{"compound": "Sc3CoRuNi", "space_group": "I4/mmm, #139", "method": "HSE06", "remark": "doubtful: a missing or small moment may come from starting with too little spin, or none", "atomic volume [A^3/atom]": 16}
{"compound": "Si2CSn", "space_group": "Fmm2, #42", "system": "biaxially strained by +1.2% in the (001) plane", "method": "MS1", "atomic volume [A^3/atom]": 19}
{"compound": "LiKHgTe", "space_group": "F-43m, #216", "method": "r²SCAN", "atomic volume [A^3/atom]": 30}
{"compound": "Nb3CuAg", "space_group": "I4mm, #107", "method": "PET-OMat-S (machine-learned potential)", "atomic volume [A^3/atom]": 17}
{"compound": "RbTcF6", "space_group": "Fm-3m, #225", "system": "biaxially strained by +3% in the (110) plane", "method": "WC", "atomic volume [A^3/atom]": 26}
{"compound": "CdMgZn2Te4", "space_group": "I-4, #82", "method": "PET-OMat-S (machine-learned potential)", "atomic volume [A^3/atom]": 32}
{"compound": "Cs2NaAlH6", "space_group": "Fm-3m, #225", "method": "r²SCAN", "atomic volume [A^3/atom]": 16}
{"compound": "CdHgZn2S4", "space_group": "Cm, #8", "system": "under an applied pressure of 2 GPa", "method": "MS0", "atomic volume [A^3/atom]": 22}
{"compound": "CuPtNiAl3", "space_group": "P4mm, #99", "method": "PBEsol", "atomic volume [A^3/atom]": 13}
{"compound": "Ba2Cu2Cd2S5", "space_group": "C2/m", "system": "-1% uniaxial strain along [001]", "method": "r²SCAN+rVV10", "atomic volume [A^3/atom]": 23}
{"compound": "Rb2SnGeSbBi", "space_group": "Cm, #8", "method": "HSE06", "atomic volume [A^3/atom]": 38}
{"compound": "Cs3ClI2", "space_group": "P-3m1, #164", "method": "MACE-MPA-0 (machine-learned potential)", "atomic volume [A^3/atom]": 54}
{"compound": "cobalt pyroarsenate", "space_group": "C2/m, #12", "system": "under an applied pressure of 15 GPa", "method": "PBEsol0", "atomic volume [A^3/atom]": 10, "expt.": "Co2As2O7 (P-1) at ambient pressure: volume = 11.81 Å³/atom (295 K, diffraction)"}
{"compound": "Ta4SnC2P", "space_group": "P-6m2, #187", "method": "PBEsol", "atomic volume [A^3/atom]": 14}
{"compound": "Zr4NiPd", "space_group": "I422, #97", "method": "PBEsol", "atomic volume [A^3/atom]": 19}
{"compound": "RbTlO2", "space_group": "R-3m", "method": "optB88-vdW", "atomic volume [A^3/atom]": 17}